Simulation summary

With Boltzmann equation in r²SCAN, we obtain for Ba5Ga6O14 (space group Cmc21) an off-diagonal share of the lattice thermal conductivity at room temperature from r2SCAN Boltzmann transport of 23.38 % and a mean phonon Γ/ω (r2SCAN, 300 K) of 2.5 %.
Calculations on monoclinic BaIn2P2 (barium indium phosphide) (space group P21/m) with r²SCAN+rVV10 yield a ΔHf of -0.77 eV/atom.
Calculations on the (1 1 0) surface of tetragonal ordered ScIn0.5Al0.5 (space group P4/mmm) with r2SCAN yield a γ_surf of 1.16 J/m^2.
Calculations on monoclinic Ca2BeN2 (calcium beryllium nitride) (space group C2/m) (temperature: 300) with HSE06 yield a c-axis lattice thermal conductivity at room temperature from the Boltzmann transport equation with HSE06 of 5.61 W m⁻¹ K⁻¹.
With r²SCANh, we obtain for LaGaTe2 (space group R-3m) a ΔHf of -1.20 eV/atom.
With a learned potential, harmonic, on a structure that the potential relaxed and DFT didn't, we obtain for orthorhombic ordered Cd0.2Zn0.8O (space group Cmc21) a lowest Γ-point optical phonon frequency from a machine-learned potential (negative if imaginary) of 85 cm⁻¹, a highest Γ-point phonon frequency without LO-TO splitting (machine-learning potential) of 578 cm⁻¹, a minimum phonon frequency over cell-doubling q-points with a machine-learned interatomic potential (negative values denote imaginary frequencies) of 49 cm⁻¹, a MLIP minimum phonon frequency ω_min (negative if imaginary, otherwise 0) of 0 cm⁻¹, a maximum phonon frequency (machine-learning potential) of 608 cm⁻¹ and a MLIP-predicted mean phonon wavenumber of 319 cm⁻¹.
With Boltzmann equation in the hybrid HSE06, we obtain for Lu2GeO5 (space group C2/c) a fractional contribution of the wave-like channel to κph at room temperature (BTE, HSE06 force constants) of 12.84 %, a lattice thermal conductivity anisotropy ratio κ_max/κ_min at room temperature (BTE, HSE06) of 1.38, a κL along the lowest-κL direction (HSE06, 300 K) of 2.67 W m⁻¹ K⁻¹, a mode-averaged relative phonon linewidth ⟨Γ/ω⟩ (HSE06 + BTE, 300 K) of 2.22 % and an average κL at room temperature (HSE06, BTE) of 3.15 W m⁻¹ K⁻¹.
Measurements on SmCo9Si4 (I4/mcm) find a saturation moment per atom of 0.1085 μB (2 K, magnetisation at 6 T). Calculations on SmCo9Si4 (space group I4/mcm) with r2SCAN (remark: 4f moments left out) yield a net magnetic moment μ of 0.72 Bohr magnetons per atom.
Calculations on TaNiPt2 (space group Pmmn) with r2SCAN yield a ΔHf of -0.70 eV/atom.
With r²SCAN+rVV10, we obtain for the (1 1 0) surface of orthorhombic In3PTe3 (space group Pmn21) a γ_surf of 0.49 J/m^2.
With r2SCAN, we obtain for hexagonal NbV2B6 (niobium vanadium boride) (space group P6/mmm) a computed bandgap of 0.00 eV.
Calculations on TaVC (space group P3m1) with r²SCAN+rVV10 yield a hyperbolic window width ΔE of 0.00 eV, a CIELAB chroma of 1, a CIELAB lightness of 77, an a* (CIE 1976 L*a*b*) of 0.00, a CIELAB b* of 1 and a minimum principal-axis plasma energy ħω_p,min of 2.87 eV.